crystal	symmetry	case	experimental value	method	remark	result
WS2	P63/mmc	sheet, 4 layers	WS2 (R3m): electron affinity = 3.62 eV (film, 1 layer, inverse photoemission with UPS)	DFT (LDA)	-	electron affinity 4.36 eV
InScN₂	R3̄m, no. 166	-	-	PET-OMat-S (machine-learned potential)	-	shear modulus (Hill average) 107.1 GPa; Young's modulus (Hill average) 267.6 GPa; elastic constant C11 344.9 GPa; elastic constant C12 104.8 GPa; elastic constant C13 89.63 GPa; elastic constant C33 344.6 GPa
cuprite-type Ag2O	Pn-3m	(111) surface, 10.7 Å film	bulk Ag2O (Pn-3m): band gap = 1.4 eV (direct, approximate)	HSE06@PBE	-	calculated smallest direct gap 1.426 eV
SiSe₂	-	2D form	-	DFT-HSE06	-	electron affinity 2.94 eV
FeRuLa₂Si₂	P4̄m2, no. 115	neutral Fe(La), 24-atom supercell, referenced to the pure elements	-	DFT-PBE	-	defect formation energy 2.50 eV
WC-type NbN	P-6m2	(11-20) surface, 7.4 Å film	-	DFT-PBE	-	surface energy 2.85 J/m2
BaPbSO5	Cm	-	-	SevenNet-l3i5 (machine-learned potential)	-	bulk modulus 33 GPa
O3-RhNaO₂	-	Ni(Rh), biaxial ε∥ = +0.75% on (0001), doping level 1/7	-	DFT-PBEsol	doubtful	substitution energy 0.13 eV
stishovite (SiO₂)	P4₂/mnm, no. 136	-	optical gap = 8.75 eV (single crystal, 290 K, optical absorption threshold)	PBE0@PBE	-	calculated widest gap near the Fermi level 8.437 eV; calculated gap between filled and empty levels 8.437 eV
Ti₂LaKO₆	Amm2, no. 38	-	-	DFT-PBE	-	calculated widest gap near the Fermi level 1.955 eV; calculated gap between filled and empty levels 1.955 eV
GaScZnO₄	R3m, no. 160	-	-	DFT-HSE06	-	calculated widest gap near the Fermi level 4.189 eV; calculated gap between filled and empty levels 4.189 eV
AgNi(110)	Pm3̄m, no. 221	12.7 Å slab	-	DFT-PBEsol	-	surface energy 1.45 J/m2